Simulation summary

Calculations on C [Fd-3m] (-1.2% biaxial strain in the (110) plane) with HSE06 yield a calculated energy gap of 5.2 eV. When unstrained C (diamond, Fd-3m) is measured, the band gap is 5.6 eV (300 K). With r2SCAN, we obtain for NaSbSSe [R3m] (on the lattice of NaIrSSe) a calculated energy gap of 0.8 eV. Calculations on Sr<sub>2</sub>NCl [R-3m] with AM05 yield a calculated energy gap of 1.9 eV. With HISS+SOC, we obtain for AlZnCuPd [P4mm] a calculated energy gap of 0.0 eV. With r2SCAN, we obtain for YGe<sub>3</sub> [Cmcm] (+2.4% biaxial strain in the (010) plane, other dimensions held) a calculated energy gap of 0.0 eV. Calculations on V<sub>2</sub>W [Fd-3m] with HSE06 yield a calculated energy gap of 0.0 eV. Calculations on Ga5As4Sb [Imm2] with HSE06 yield a calculated energy gap of 1.0 eV. Calculations on Bi<sub>2</sub>STeF<sub>2</sub> [P3m1] with HSE06+D3 yield a calculated energy gap of 1.8 eV. Calculations on Ti<sub>2</sub>HfO [Cmmm] with PBEsol+DMFT yield a calculated energy gap of 0.0 eV. Calculations on CsMg4As3 [P4/mmm] with MS0 yield a calculated energy gap of 1.6 eV. Calculations on Al<sub>4</sub>PAs<sub>2</sub>Sb [P-42m] (+1.2% uniaxial strain along [110]) with HSE06 yield a calculated energy gap of 1.2 eV. Calculations on ordered Zr<sub>0.5</sub>Ti<sub>0.5</sub>O [P321] with HSE06 yield a calculated energy gap of 0.0 eV. With HSE06, we obtain for GaP [P42/mnm] a calculated energy gap of 1.9 eV. Experimentally, GaP (phase not stated) has a band gap of 2.26 eV (near room temperature). Calculations on SrBrCl [P4/mmm] (2 + 2 superlattice) with DD-r²SCANH yield a calculated energy gap of 6.7 eV. Calculations on Ga3P2Sb [Cm] with PBEsol yield a calculated energy gap of 0.0 eV. When Ga3P2Sb (alloy, F-43m) is measured, the band gap is 1.65 eV (film). With HSE06, we obtain for Ti3AlN [P4/mbm] (on the lattice of Ti3GaN) a calculated energy gap of 0.0 eV. Calculations on Co<sub>4</sub>Nb<sub>2</sub>Ta<sub>2</sub>SiGe<sub>3</sub> [I-42m] with DD-r²SCANH yield a calculated energy gap of 1.6 eV. Calculations on Sc<sub>3</sub>S<sub>4</sub> [C2/m] with HSE06 yield a calculated energy gap of 0.0 eV. With PBE0, we obtain for VSr<sub>3</sub>AsO<sub>8</sub> [R3m] a calculated energy gap of 6.3 eV. With r²SCANh, we obtain for CaLi<sub>4</sub>P<sub>2</sub> [R-3m] a calculated energy gap of 1.9 eV. With optB88-vdW, we obtain for Ca2Rh3Al [R-3m] a calculated energy gap of 0.0 eV. Calculations on ZrNiCuAl [F-43m] with HSE06 yield a calculated energy gap of 0.0 eV. With M06-2X, we obtain for AlInAg<sub>2</sub>S<sub>2</sub>Se<sub>2</sub> [C2] a calculated energy gap of 4.5 eV. With HSE06, we obtain for Co2FeAl [Fm-3m] (-3% biaxial strain in the (001) plane) a calculated energy gap of 0.0 eV. Calculations on ZrLiRbF<sub>6</sub> [P312] with HSE06 yield a calculated energy gap of 9.4 eV. With SCAN, we obtain for beta-HgS [F-43m] a calculated energy gap of 0.0 eV. Experiment gives HgS (F-43m) an optical gap of 0.54 eV (film, absorption edge from transmission and reflection). With HISS, we obtain for CrB-type ScSi [Cmcm] (-3% uniaxial strain along [010]) a calculated energy gap of 0.0 eV. When unstrained ScSi (Cmcm) is measured, the band gap is 0 eV (metallic, no gap). Calculations on NiCu2In [P4/mmm] with WC yield a calculated energy gap of 0.0 eV. Calculations on ScCdNi4 [F-43m] with HSE06 yield a calculated energy gap of 0.0 eV. Calculations on Ba<sub>3</sub>S<sub>2</sub>Se [P-3m1] with rMGGAC yield a calculated energy gap of 2.7 eV. With rSCAN, we obtain for 2H-Si a calculated energy gap of 0.6 eV. Experiment gives Si (P63/mmc) a band gap of 1.2 eV (4-layer polytype, optical transmission). With GW (G0W0@PBEsol), we obtain for RuRh<sub>3</sub> [Pm-3m] a calculated energy gap of 0.0 eV.